Calculations on Y2NBi (P4/nmm) (+2% biaxial strain in the (110) plane) with r2SCAN+SOC yield an atomic volume of 24.2 A^3/atom.

With AM05, we obtain for Sr4GeSI2 (P2/m) an atomic volume of 34.9 A^3/atom.

With GAM, we obtain for Na2InNbO4 (I-42m) (remark: doubtful: it relaxed to a cell whose proportions differ from the given one's by over 8%) an atomic volume of 18.1 A^3/atom.

With HSE06, we obtain for Ti4Ag3Hg (I4/mmm) an atomic volume of 17.3 A^3/atom.

With r2SCAN+SOC, we obtain for Ba2Zn2AsSbF2 (P4mm) an atomic volume of 22.8 A^3/atom.

Calculations on HfTaV2Ge2 (P4mm) with SG4 yield an atomic volume of 15.5 A^3/atom.

With PBEsol, we obtain for BaZnAsH (P4/nmm) an atomic volume of 20.3 A^3/atom.

Calculations on Ba2ZnSi (R3m) with HSE06 yield an atomic volume of 37.7 A^3/atom.

Calculations on CoO2 (R-3m) with HSE06+D3(BJ) yield an atomic volume of 10.0 A^3/atom. Experimentally, CoO2 (Cm) has a volume of 10.12 Å³/atom (diffraction).

With r2SCAN, we obtain for ordered SrSe0.8Te0.2 (Immm) (+1.2% uniaxial strain along [001]) an atomic volume of 32.4 A^3/atom.

With r2SCAN+SOC, we obtain for Nb3WO8 (Pm-3m) an atomic volume of 10.1 A^3/atom.

With optB88-vdW, we obtain for Sr2CN2F2 (P-3m1) an atomic volume of 16.9 A^3/atom.